Computed values

Within r2SCAN, Pt2TiO6 in P42/mnm (temperature: 300) is found to have a maximum directional lattice thermal conductivity at room temperature from the Boltzmann transport equation with r2SCAN of 32.79 W m-1 K-1, a mean κ_lat at room temperature with no phonon–isotope scattering (r2SCAN phonon BTE) of 27.90 W m-1 K-1, a 4ph scattering rate Γ_4ph normalised by the total rate for heat-carrying modes at room temperature (BTE with r2SCAN force constants) of 3.4 %, a phonon mean-free-path at a normalised accumulated thermal conductivity of 0.5 at room temperature (Peierls–Boltzmann equation, r²SCAN) of 82.5 nm, a κ_lat along the a axis at room temperature from the phonon Boltzmann equation in r2SCAN of 24.94 W m-1 K-1 and a component of the lattice thermal conductivity tensor along b at room temperature (DFT-r2SCAN, BTE) of 24.94 W m-1 K-1.

CaZn2As2 in P-3m1 (temperature: 300) was studied in r2SCAN, where its maximum directional lattice thermal conductivity at room temperature from the Boltzmann transport equation with r2SCAN equals 5.32 W m-1 K-1, its mean κ_lat at room temperature with no phonon–isotope scattering (r2SCAN phonon BTE) equals 4.71 W m-1 K-1, its 4ph scattering rate Γ_4ph normalised by the total rate for heat-carrying modes at room temperature (BTE with r2SCAN force constants) equals 7.6 %, its phonon mean-free-path at a normalised accumulated thermal conductivity of 0.5 at room temperature (Peierls–Boltzmann equation, r²SCAN) equals 38.6 nm, its κ_lat along the a axis at room temperature from the phonon Boltzmann equation in r2SCAN equals 5.32 W m-1 K-1 and its component of the lattice thermal conductivity tensor along b at room temperature (DFT-r2SCAN, BTE) equals 5.32 W m-1 K-1.

Within r2SCAN+rVV10, AgAlSe2 (silver aluminum diselenide) in P212121 (temperature: 300) is found to have a maximum directional lattice thermal conductivity at room temperature from the Boltzmann transport equation with r2SCAN of 0.36 W m-1 K-1, a mean κ_lat at room temperature with no phonon–isotope scattering (r2SCAN phonon BTE) of 0.34 W m-1 K-1, a 4ph scattering rate Γ_4ph normalised by the total rate for heat-carrying modes at room temperature (BTE with r2SCAN force constants) of 26.7 %, a phonon mean-free-path at a normalised accumulated thermal conductivity of 0.5 at room temperature (Peierls–Boltzmann equation, r²SCAN) of 1.3 nm, a κ_lat along the a axis at room temperature from the phonon Boltzmann equation in r2SCAN of 0.32 W m-1 K-1 and a component of the lattice thermal conductivity tensor along b at room temperature (DFT-r2SCAN, BTE) of 0.36 W m-1 K-1.

Within r2SCAN, AcRh3O6 in C2/m (temperature: 300) is found to have a maximum directional lattice thermal conductivity at room temperature from the Boltzmann transport equation with r2SCAN of 33.48 W m-1 K-1, a mean κ_lat at room temperature with no phonon–isotope scattering (r2SCAN phonon BTE) of 21.60 W m-1 K-1, a 4ph scattering rate Γ_4ph normalised by the total rate for heat-carrying modes at room temperature (BTE with r2SCAN force constants) of 2.8 %, a phonon mean-free-path at a normalised accumulated thermal conductivity of 0.5 at room temperature (Peierls–Boltzmann equation, r²SCAN) of 32.5 nm, a κ_lat along the a axis at room temperature from the phonon Boltzmann equation in r2SCAN of 33.46 W m-1 K-1 and a component of the lattice thermal conductivity tensor along b at room temperature (DFT-r2SCAN, BTE) of 23.68 W m-1 K-1.

Within r2SCAN, ThIrSb in F-43m (temperature: 300) is found to have a maximum directional lattice thermal conductivity at room temperature from the Boltzmann transport equation with r2SCAN of 1.71 W m-1 K-1, a mean κ_lat at room temperature with no phonon–isotope scattering (r2SCAN phonon BTE) of 1.71 W m-1 K-1, a 4ph scattering rate Γ_4ph normalised by the total rate for heat-carrying modes at room temperature (BTE with r2SCAN force constants) of 15.3 %, a phonon mean-free-path at a normalised accumulated thermal conductivity of 0.5 at room temperature (Peierls–Boltzmann equation, r²SCAN) of 6.9 nm, a κ_lat along the a axis at room temperature from the phonon Boltzmann equation in r2SCAN of 1.71 W m-1 K-1 and a component of the lattice thermal conductivity tensor along b at room temperature (DFT-r2SCAN, BTE) of 1.71 W m-1 K-1.

Within r2SCAN, Cs5TlSc2(BO3)4 in P-1 is found to have a maximum directional lattice thermal conductivity at room temperature from the Boltzmann transport equation with r2SCAN of 0.69 W m-1 K-1.

Within r2SCAN, LaCu2BS4 in P3121 (temperature: 300) is found to have a maximum directional lattice thermal conductivity at room temperature from the Boltzmann transport equation with r2SCAN of 3.72 W m-1 K-1, a mean κ_lat at room temperature with no phonon–isotope scattering (r2SCAN phonon BTE) of 3.59 W m-1 K-1, a 4ph scattering rate Γ_4ph normalised by the total rate for heat-carrying modes at room temperature (BTE with r2SCAN force constants) of 5.2 %, a phonon mean-free-path at a normalised accumulated thermal conductivity of 0.5 at room temperature (Peierls–Boltzmann equation, r²SCAN) of 86.1 nm, a κ_lat along the a axis at room temperature from the phonon Boltzmann equation in r2SCAN of 3.72 W m-1 K-1 and a component of the lattice thermal conductivity tensor along b at room temperature (DFT-r2SCAN, BTE) of 3.72 W m-1 K-1.

Within r2SCAN, CsBaSb in Pnma is found to have a maximum directional lattice thermal conductivity at room temperature from the Boltzmann transport equation with r2SCAN of 1.07 W m-1 K-1.

Within r2SCAN+rVV10, CsIn5Te8 in P2 (temperature: 300) is found to have a maximum directional lattice thermal conductivity at room temperature from the Boltzmann transport equation with r2SCAN of 1.15 W m-1 K-1, a mean κ_lat at room temperature with no phonon–isotope scattering (r2SCAN phonon BTE) of 0.87 W m-1 K-1, a 4ph scattering rate Γ_4ph normalised by the total rate for heat-carrying modes at room temperature (BTE with r2SCAN force constants) of 15.9 %, a phonon mean-free-path at a normalised accumulated thermal conductivity of 0.5 at room temperature (Peierls–Boltzmann equation, r²SCAN) of 14.0 nm, a κ_lat along the a axis at room temperature from the phonon Boltzmann equation in r2SCAN of 1.15 W m-1 K-1 and a component of the lattice thermal conductivity tensor along b at room temperature (DFT-r2SCAN, BTE) of 1.12 W m-1 K-1.

MgCdSb4 in F222 (temperature: 300) was studied in r2SCAN+rVV10, where its maximum directional lattice thermal conductivity at room temperature from the Boltzmann transport equation with r2SCAN equals 2.91 W m-1 K-1, its mean κ_lat at room temperature with no phonon–isotope scattering (r2SCAN phonon BTE) equals 2.35 W m-1 K-1, its 4ph scattering rate Γ_4ph normalised by the total rate for heat-carrying modes at room temperature (BTE with r2SCAN force constants) equals 14.6 %, its phonon mean-free-path at a normalised accumulated thermal conductivity of 0.5 at room temperature (Peierls–Boltzmann equation, r²SCAN) equals 46.8 nm, its κ_lat along the a axis at room temperature from the phonon Boltzmann equation in r2SCAN equals 2.43 W m-1 K-1 and its component of the lattice thermal conductivity tensor along b at room temperature (DFT-r2SCAN, BTE) equals 1.66 W m-1 K-1.

Experiment gives ZnSiAs2 (I-42d) a thermal conductivity of 14 W/(m K) (300 K). chalcopyrite zinc silicon arsenide in I-42d (temperature: 300) was studied in r2SCAN, where its maximum directional lattice thermal conductivity at room temperature from the Boltzmann transport equation with r2SCAN equals 22.58 W m-1 K-1, its mean κ_lat at room temperature with no phonon–isotope scattering (r2SCAN phonon BTE) equals 22.92 W m-1 K-1, its 4ph scattering rate Γ_4ph normalised by the total rate for heat-carrying modes at room temperature (BTE with r2SCAN force constants) equals 9.2 %, its phonon mean-free-path at a normalised accumulated thermal conductivity of 0.5 at room temperature (Peierls–Boltzmann equation, r²SCAN) equals 255.7 nm, its κ_lat along the a axis at room temperature from the phonon Boltzmann equation in r2SCAN equals 22.58 W m-1 K-1 and its component of the lattice thermal conductivity tensor along b at room temperature (DFT-r2SCAN, BTE) equals 22.58 W m-1 K-1.

Li5Mn4Ga5CrTe15 in Cm (temperature: 300) was studied in r2SCAN (remark: without scattering by spins), where its maximum directional lattice thermal conductivity at room temperature from the Boltzmann transport equation with r2SCAN equals 1.13 W m-1 K-1, its mean κ_lat at room temperature with no phonon–isotope scattering (r2SCAN phonon BTE) equals 0.97 W m-1 K-1, its κ_lat along the a axis at room temperature from the phonon Boltzmann equation in r2SCAN equals 0.69 W m-1 K-1, its component of the lattice thermal conductivity tensor along b at room temperature (DFT-r2SCAN, BTE) equals 1.13 W m-1 K-1 and its lattice thermal conductivity along the c axis at room temperature (BTE, r2SCAN) equals 1.06 W m-1 K-1.

Within r2SCAN+rVV10, Mg3VS4 in I4/mmm (temperature: 300) (remark: without scattering by spins) is found to have a maximum directional lattice thermal conductivity at room temperature from the Boltzmann transport equation with r2SCAN of 21.08 W m-1 K-1, a mean κ_lat at room temperature with no phonon–isotope scattering (r2SCAN phonon BTE) of 20.37 W m-1 K-1, a κ_lat along the a axis at room temperature from the phonon Boltzmann equation in r2SCAN of 21.08 W m-1 K-1, a component of the lattice thermal conductivity tensor along b at room temperature (DFT-r2SCAN, BTE) of 21.08 W m-1 K-1 and a lattice thermal conductivity along the c axis at room temperature (BTE, r2SCAN) of 17.27 W m-1 K-1.

CaLu2O4 in Fd-3m (temperature: 300) was studied in r2SCAN, where its maximum directional lattice thermal conductivity at room temperature from the Boltzmann transport equation with r2SCAN equals 14.75 W m-1 K-1, its mean κ_lat at room temperature with no phonon–isotope scattering (r2SCAN phonon BTE) equals 14.78 W m-1 K-1, its 4ph scattering rate Γ_4ph normalised by the total rate for heat-carrying modes at room temperature (BTE with r2SCAN force constants) equals 3.4 %, its phonon mean-free-path at a normalised accumulated thermal conductivity of 0.5 at room temperature (Peierls–Boltzmann equation, r²SCAN) equals 168.4 nm, its κ_lat along the a axis at room temperature from the phonon Boltzmann equation in r2SCAN equals 14.75 W m-1 K-1 and its component of the lattice thermal conductivity tensor along b at room temperature (DFT-r2SCAN, BTE) equals 14.75 W m-1 K-1.

Within r2SCAN, WB6O12 in R-3 (temperature: 300) is found to have a maximum directional lattice thermal conductivity at room temperature from the Boltzmann transport equation with r2SCAN of 3.09 W m-1 K-1, a mean κ_lat at room temperature with no phonon–isotope scattering (r2SCAN phonon BTE) of 2.48 W m-1 K-1, a 4ph scattering rate Γ_4ph normalised by the total rate for heat-carrying modes at room temperature (BTE with r2SCAN force constants) of 22.6 %, a phonon mean-free-path at a normalised accumulated thermal conductivity of 0.5 at room temperature (Peierls–Boltzmann equation, r²SCAN) of 16.6 nm, a κ_lat along the a axis at room temperature from the phonon Boltzmann equation in r2SCAN of 2.12 W m-1 K-1 and a component of the lattice thermal conductivity tensor along b at room temperature (DFT-r2SCAN, BTE) of 2.12 W m-1 K-1.

Within r2SCAN, zircon-type tantalum borate (temperature: 300) is found to have a maximum directional lattice thermal conductivity at room temperature from the Boltzmann transport equation with r2SCAN of 51.85 W m-1 K-1, a mean κ_lat at room temperature with no phonon–isotope scattering (r2SCAN phonon BTE) of 46.15 W m-1 K-1, a 4ph scattering rate Γ_4ph normalised by the total rate for heat-carrying modes at room temperature (BTE with r2SCAN force constants) of 2.5 %, a phonon mean-free-path at a normalised accumulated thermal conductivity of 0.5 at room temperature (Peierls–Boltzmann equation, r²SCAN) of 186.8 nm, a κ_lat along the a axis at room temperature from the phonon Boltzmann equation in r2SCAN of 43.05 W m-1 K-1 and a component of the lattice thermal conductivity tensor along b at room temperature (DFT-r2SCAN, BTE) of 43.05 W m-1 K-1.